Calculated properties

Cs2MgZnSTe2 [No. 8] was studied in PBEsol (remark: doubtful), where its conduction-band effective mass equals 0.25 m_e. InVO4 [Cmcm] (+0.8% uniaxial strain along [100]) was studied in r2SCAN, where its maximum first-shell bond length around vanadium equals 1.776 angstrom and its average strain perpendicular to the loading direction equals -0.353 %. Within PBEsol, La2AlSi2 [Immm] is found to have a near-Fermi-level density of states (DOS, window half-width ≈ 0.2 eV) of 0.774 states/eV per atom, a polycrystalline shear modulus in the Voigt-Reuss-Hill approximation of 48.29 GPa, a VRH Young's modulus of 119.5 GPa, a directionally averaged bare plasma frequency of 3.608 eV, a bulk resistivity × MFP, directional mean of 15.40 10⁻¹⁶ Ω m² and a ν_VRH of 0.238. Within r2SCAN+D3(BJ), Y4Se3SCl4 [No. 42] (shear strain of +0.75% between the [100] and [001] directions) is found to have a strain energy of 0.035 meV per atom and a shear stress of 0.056 GPa. Within PBEsol, Zn2YSi2 [No. 123] is found to have a near-Fermi-level density of states (DOS, window half-width ≈ 0.4 eV) of 0.332 states/eV per atom and a highest Γ-point phonon frequency of the simulation cell of 469.1 1/cm. Within LDA, GaPSe4 [No. 112] (remark: doubtful: it relaxed to a cell whose proportions differ from the given one's by over 8%) is found to have a V/N of 26 Å³/atom. Within LDA, Cu6AlGa [No. 187] (remark: doubtful: it includes the strain energy of another functional's geometry) is found to have a ΔHf of -0.2 eV per atom. Within vdW-DF3-opt2, Ag4I3Cl [No. 221] is found to have a bulk elastic modulus of 44 GPa. MgSc2Pd3 [P4/mmm] (+3.6% uniaxial strain along [110]) was studied in HSE06, where its V/N equals 18 Å³/atom. Within AM05, Cu2CdSnSeTe3 [No. 8] is found to have a near-Fermi-level density of states (DOS, window half-width ≈ 0.2 eV) of 0.057 states/eV per atom. Within HSE06, SnSb2Te4 [No. 166] (biaxially strained by +1.2% in the (0001) plane) is found to have a calculated Eg^dir of 0.481 eV. SrCa3Zn2 [No. 99] was studied in r2SCAN, where its ΔHf equals -0.2 eV per atom. Within PBEsol, Hf4CO [P2/m] is found to have a Debye characteristic temperature from elastic data of 342.4 K. rock-salt TiC [Fm-3m] (+2% uniaxial strain along [111]) was studied in LDA, where its frequency of the lowest Γ-point optical mode (negative values denote imaginary frequencies) equals 534.5 1/cm. Within r2SCAN, lithium metazirconate [No. 15] is found to have a calculated band gap Eg of 5.1 eV. When it is measured, the smallest direct gap is 5.5 eV (powder, UV-vis diffuse reflectance). WAl [No. 2] was studied in HSE12s, where its calculated band gap Eg equals 0.0 eV. Cu2AlInW4O16 [C2] was studied in HSEsol, where its V/N equals 11 Å³/atom. CsRb3Pb4I12 [No. 6] was studied in r2SCAN, where its V/N equals 45 Å³/atom. Within PET-OMat-S (machine-learned potential), Mg3Rh2CuIn3 [No. 189] (remark: without LO-TO splitting) is found to have a top zone-centre optical mode of 265 1/cm. NbMoS4 [No. 6] was studied in r2SCAN+D3(BJ) (remark: doubtful: the cell and its end members may not have kept one structure), where its energy of mixing ΔE_mix (reference states: MoS2 and NbS2, both in space group R3m) equals 6.375 meV per atom. In2ZrF6 [P-3m1] (-2.4% biaxial strain in the (0001) plane) was studied in LDA, where its V/N equals 16 Å³/atom. Within OFR2, H2Sb2ZrO6 [P-3m1] (remark: doubtful: it includes the strain energy of another functional's geometry) is found to have a ΔHf of -1.4 eV per atom. Within PBEsol, BeCd3S4 [I-42m] is found to have a V/N of 21 Å³/atom. Hf4AgCu [No. 123] was studied in r2SCAN, where its near-Fermi-level density of states (DOS, window half-width ≈ 0.2 eV) equals 0.461 states/eV per atom, its directionally averaged bare plasma frequency equals 3.173 eV, its Drude ħω_p (ab-plane component) equals 3.462 eV, its bare c-axis plasma frequency ωp,c equals 2.496 eV, its bulk resistivity × MFP, directional mean equals 20.30 10⁻¹⁶ Ω m² and its basal-plane resistivity scaling figure of merit (ρ0λ) equals 16.70 10⁻¹⁶ Ω m².